DFT results

HSE06 hybrid DFT predicts that AsPSb2Si2Zn2 [C2, no. 5] (+4.5% biaxial strain in the (001) plane, other dimensions held) has a theoretical smallest direct gap of 0.738 eV, an energy relative to the unstrained cell of 42.76 meV/atom and a mean in-plane stress, positive in tension of 5.940 GPa. QSGW predicts that carbonyl sulfide (COS) [R3m, no. 160] has a theoretical smallest direct gap of 9.667 eV. DFT-LDA gives oxygen difluoride (OF2) [Pnma, no. 62] (at 2 GPa) a theoretical smallest direct gap of 2.123 eV. SCAN+rVV10 predicts that CaO8P2Si [C2/c, no. 15] (-1.2% uniaxial strain along [001]) has a theoretical smallest direct gap of 6.643 eV. HSE06+D3 predicts that cyclohexasulfur (sulfur) (at 4 GPa) has a theoretical smallest direct gap of 2.973 eV. HSE06 hybrid DFT gives Mg2MoO5 [Cmcm] a theoretical smallest direct gap of 3.459 eV and a median energy of the optical transitions of 6.689 eV. rVV10 predicts that C5H10N2O7P2 [P-1, no. 2] has a theoretical smallest direct gap of 4.514 eV. GW (G₀W₀@PBEsol) gives Al8As4GaInP6 [Pm, no. 6] (+0.75% biaxial strain in the (001) plane) a theoretical smallest direct gap of 1.937 eV. HSE06 hybrid DFT gives Ag3AsK3Sb [R3m, no. 160] a theoretical smallest direct gap of 1.877 eV and a median energy of the optical transitions of 3.673 eV. HSE06+D3(BJ) gives Br4C6F8N2O6 [P-1, no. 2] a theoretical smallest direct gap of 4.894 eV. DD-r2SCANH predicts that GaAl4N5 [I4/m] (-3% uniaxial strain along [100]) has a theoretical smallest direct gap of 6.085 eV. HSE06 hybrid DFT gives GeSb4Se7 [P-3m1, no. 164] (+1% uniaxial strain along [1-100]) a theoretical smallest direct gap of 0.355 eV. HSE06+D3 predicts that C5H4P2O3Se2 [P-1, no. 2] has a theoretical smallest direct gap of 2.638 eV and a hole mass (harmonic mean over directions) of 2.152 m_e. v2-sregTM predicts that Cd3HgS4 [Amm2, no. 38] (-0.75% biaxial strain in the (010) plane) has a theoretical smallest direct gap of 0.945 eV. DFT (PBEsol) gives CdGeNa2S4 [I-42m, no. 121] a theoretical smallest direct gap of 1.840 eV. DFT-LDA gives CFSr [C2/m, no. 12] (-1.5% biaxial strain in the (001) plane) a theoretical smallest direct gap of 3.667 eV. HSE06 hybrid DFT predicts that Ge2HgMgP4 [I-4, no. 82] (+1.2% uniaxial strain along [001]) has a theoretical smallest direct gap of 1.903 eV, a median energy of the optical transitions of 4.787 eV, an energy relative to the unstrained cell of 0.576 meV/atom and a uniaxial stress, positive in tension of 0.761 GPa. r2SCAN meta-GGA predicts that Cl3GeH4N [R3, no. 146] has a theoretical smallest direct gap of 2.525 eV. r2SCANh predicts that Al2GeMgO6 [R3, no. 146] has a theoretical smallest direct gap of 6.382 eV. HSE06 hybrid DFT gives tetragonal perovskite barium titanate a theoretical smallest direct gap of 3.770 eV. Experiment gives it a smallest direct gap of 3.05 eV (298 K, optical absorption). PBEsol0 gives C18H16N2O4 [P-1, no. 2] (-3% biaxial strain in the (100) plane) a theoretical smallest direct gap of 4.301 eV. B3PW91 gives Br4Cl2Ge3 [P-3m1, no. 164] (+3.6% biaxial strain in the (0001) plane) a theoretical smallest direct gap of 3.549 eV. HSE06 hybrid DFT predicts that high-temperature hexagonal barium aluminate (+1.2% uniaxial strain along [0001]) has a theoretical smallest direct gap of 5.769 eV, an energy relative to the unstrained cell of 1.260 meV/atom and a uniaxial stress, positive in tension of 2.369 GPa. In experiments on BaAl2O4 (P63), the optical gap is 6.5 eV (roughly, at 10 K, by ultraviolet excitation spectroscopy, on a powder). HSE06 hybrid DFT gives CdHgP4Si2 [I-4, no. 82] (on the lattice of MgHgSi2P4) a theoretical smallest direct gap of 1.895 eV and a hole mass (harmonic mean over directions) of 0.282 m_e.